Simulation summary

Q: What does r2SCAN meta-GGA give for tetragonal Li₂AgTaTe₄ (#111)?
A: The average volume per atom is 35 Å³/atom.

Q: What does r2SCAN meta-GGA give for monoclinic CrWO₄ (#12)?
A: The average volume per atom is 10 Å³/atom.

Task: estimate the r2SCAN meta-GGA result for tetragonal LaScNi₂Bi₂ (#115).
Answer: average volume per atom 23 Å³/atom

When FeO (R-3m) is measured, the volume is 10.05 Å³/atom (10 K, diffraction).
Task: estimate the r²SCAN+U result for orthorhombic FeO (#40).
Answer: average volume per atom 12 Å³/atom

When TmH2 (Fm-3m) is measured, the volume is 10.99 Å³/atom (diffraction).
Q: What does DFT (PBEsol) give for fluorite-type TmH₂?
A: The average volume per atom is 11 Å³/atom.

Q: What does r2SCAN meta-GGA give for Sn2S (Imma)?
A: The average volume per atom is 35 Å³/atom.

Q: What does r2SCAN meta-GGA give for rhombohedral ZnPtO₃ (#148)?
A: The average volume per atom is 11 Å³/atom.

Task: estimate the r2SCAN meta-GGA result for orthorhombic LaNb₃O₈ (#38).
Answer: average volume per atom 13 Å³/atom

Task: estimate the r²SCANh result for monoclinic SrLaBi₃Nb₂O₁₁Te (#4).
Answer: average volume per atom 15 Å³/atom

When CsSb (P212121) is measured, the volume is 46.16 Å³/atom (diffraction).
Q: What does r2SCAN meta-GGA give for α-CsSb (P212121)?
A: The average volume per atom is 48 Å³/atom.

Task: estimate the r²SCAN+rVV10 result for KGaTe2 (C2).
Answer: average volume per atom 35 Å³/atom

In the lab, VTe2 (C2/m) shows a volume of 24.47 Å³/atom (diffraction).
Task: estimate the r²SCAN+rVV10 result for monoclinic VTe₂ (#12).
Answer: average volume per atom 26 Å³/atom

Task: estimate the r²SCAN+rVV10 result for chalcopyrite LiAlTe₂.
Answer: average volume per atom 30 Å³/atom

Q: What does r2SCAN meta-GGA give for orthorhombic Be₂Ge₃O₈ (#31)?
A: The average volume per atom is 9 Å³/atom.

Task: estimate the rev-vdW-DF2 result for tetragonal Zr₂SiAsSe₂ (#115).
Answer: average volume per atom 19 Å³/atom

Q: What does r2SCAN meta-GGA give for cubic Li₃Pt₄Al (#229)?
A: The average volume per atom is 13 Å³/atom.